{"formula": "Sr2BaSb2", "sg": "#164", "xc": "PBEsol+D3", "volume [Å3/atom]": 38.2}
{"formula": "CaBa5", "sg": "#123", "xc": "r2SCAN", "lattice constant a [angstrom]": 5.056, "lattice constant c [angstrom]": 14.45, "crystal density [g/cc]": 3.268, "mean nearest-neighbour (NN) spacing [angstrom]": 4.280, "mean interatomic distance between calcium and its 8 nearest neighbouring atoms [angstrom]": 4.184}
{"formula": "Pb4AsI5", "sg": "#12", "xc": "PET-OMat-S (machine-learned potential)", "G_VRH [GPa]": 7.08, "Hill-averaged Young's modulus [GPa]": 17.87, "νH": 0.261, "longitudinal acoustic velocity (polycrystalline average) [km/s]": 1.897, "transverse acoustic velocity vT in polycrystalline form [km/s]": 1.078, "Debye temperature from elastic wave velocities [K]": 102.7}
{"formula": "GaZr2P", "sg": "#63", "xc": "HSE06", "formation energy from the elements [eV per atom]": -1.15}
{"formula": "3R-tungsten disulphide", "sg": "#160", "case": "+1% uniaxial deformation along [11-20]", "xc": "GFN1-xTB (tight binding)", "remark": "doubtful: it relaxed to a cell whose proportions differ from the given one's by over 8%", "volume [Å3/atom]": 17.1, "expt.": "unstrained WS2 (R3m): volume = 17.74 Å³/atom (diffraction)"}
{"formula": "Cd4SbAs3Br4", "sg": "#8", "xc": "r2SCAN+D3(BJ)", "remark": "doubtful: it relaxed to a cell whose proportions differ from the given one's by over 8%", "B0 [GPa]": 15}
{"formula": "Sb4AlP4As", "sg": "I-4m2", "case": "on the lattice of In4AlP4As", "xc": "HSE06", "remark": "without LO-TO splitting", "highest optical phonon frequency at Γ [cm⁻¹]": 495}
{"formula": "Al4NAs3", "sg": "#38", "case": "(010) in-plane biaxial strain of +2%", "xc": "PET-OMAD-S (machine-learned potential)", "lowest zone-centre optic mode frequency (negative when imaginary) [cm⁻¹]": -78.81}
{"formula": "Ca2HfSnO6", "sg": "C2/m", "xc": "r2SCAN+rVV10", "formation energy from the elements [eV per atom]": -3.12}
{"formula": "SrHOBr", "sg": "#186", "xc": "PBEsol", "orientationally averaged effective hole mass (harmonic average) [mₑ]": 1.242, "G_VRH [GPa]": 14.82, "Hill-averaged Young's modulus [GPa]": 39.21, "elastic tensor component C11 [GPa]": 65.16, "elastic tensor component C12 [GPa]": 30.29}
{"formula": "RbCsGeCl4", "sg": "#107", "xc": "PET-MAD-S 1.6 (machine-learned potential)", "maximum zone-centre vibrational frequency of the computational cell [cm⁻¹]": 199.9}
{"formula": "AlGaSb2", "sg": "#156", "case": "+1% uniaxial deformation along [0001]", "xc": "HSE06", "theoretical Eg^dir [eV]": 0.804, "E_strain [meV/atom]": 0.996, "axial stress under uniaxial loading (tensile positive) [GPa]": 1.100}
{"formula": "ZnHg5S2Te4", "sg": "#156", "xc": "M11", "theoretical Eg^dir [eV]": 3.553}
{"formula": "Sn7STe6", "sg": "#166", "xc": "r2SCANh", "theoretical Eg^dir [eV]": 0.281}
{"formula": "scandium niobate", "sg": "#36", "case": "(001) in-plane biaxial strain of +1.6%", "xc": "PET-MAD-S 1.6 (machine-learned potential)", "E_strain [meV/atom]": 5.703, "average in-plane stress (tensile positive) [GPa]": 4.302}
{"formula": "AlZnPdRh", "sg": "#99", "xc": "BEEF-vdW", "remark": "doubtful", "c-axis Drude plasma frequency [eV]": 4.811}
{"formula": "Al4AsSb3", "sg": "I-42m", "xc": "LDA", "remark": "without LO-TO splitting", "highest optical phonon frequency at Γ [cm⁻¹]": 357}
{"formula": "Ge2SnTe2S2", "sg": "Cm", "xc": "rev-vdW-DF2", "transverse acoustic velocity vT in polycrystalline form [km/s]": 1.431, "Debye temperature from elastic wave velocities [K]": 160.0}
{"formula": "HfZrPtSe6", "sg": "P3m1", "case": "+0.5% biaxial strain in the (0001) plane", "xc": "optPBE-vdW", "volume [Å3/atom]": 25.5}
{"formula": "CO2", "sg": "Pa-3", "xc": "MACE-MPA-0+D3(BJ) (machine-learned potential)", "remark": "without LO-TO splitting", "highest optical phonon frequency at Γ [cm⁻¹]": 2335, "expt.": "CO2 (alpha-CO2 (cubic), Pa-3): highest zone-centre phonon = 2344 cm⁻¹ (film, 65 K, infrared transmission spectroscopy)"}
{"formula": "Si4CGe3", "sg": "#38", "case": "P = 9 GPa", "xc": "r2SCAN", "longest center-to-vertex distance in the Si coordination polyhedron [angstrom]": 2.304, "relative volume change [%]": -7.667}
{"formula": "SnSi4C", "sg": "#44", "xc": "PET-OMat-S (machine-learned potential)", "remark": "without LO-TO splitting", "highest optical phonon frequency at Γ [cm⁻¹]": 545}
{"formula": "CuC4N3", "sg": "Ima2", "xc": "rVV10", "remark": "without LO-TO splitting", "highest optical phonon frequency at Γ [cm⁻¹]": 2221}
{"formula": "Ta2NbWRu2", "sg": "Cmmm", "case": "at 5 GPa", "xc": "PBEsol", "volume [Å3/atom]": 15.5}
{"formula": "SrMg4S5", "sg": "C2/m", "xc": "PBEsol", "total (electronic + ionic) dielectric constant": 17.5}
{"formula": "stannic oxide", "sg": "#12", "xc": "rigid-ion Morse (force field)", "volume [Å3/atom]": 13.7, "expt.": "SnO2 (P42/mnm): volume = 11.92 Å³/atom (diffraction)"}
{"formula": "molybdenum diarsenide", "sg": "#12", "xc": "PBEsol", "Debye temperature from elastic wave velocities [K]": 442.2}
{"formula": "V2GaAlO8", "sg": "#8", "xc": "r2SCAN+rVV10", "remark": "doubtful", "orientationally averaged effective hole mass (harmonic average) [mₑ]": 2.442}
{"formula": "AlGa2ScN4", "sg": "#166", "case": "constrained to the ScIn2AlN4 lattice", "xc": "LDA", "theoretical Eg^dir [eV]": 1.635}
{"formula": "InGa3AsSb3", "sg": "R3m", "case": "-1.5% biaxial strain in the (0001) plane", "xc": "PBEsol", "volume [Å3/atom]": 27.9}
{"formula": "SnGaFe", "sg": "#216", "xc": "HSEsol", "remark": "not the ground state; doubtful", "volume [Å3/atom]": 16.5}
{"formula": "Nb6RhAu", "sg": "Pm-3", "xc": "MS-PBEl", "formation energy from the elements [eV per atom]": -0.26}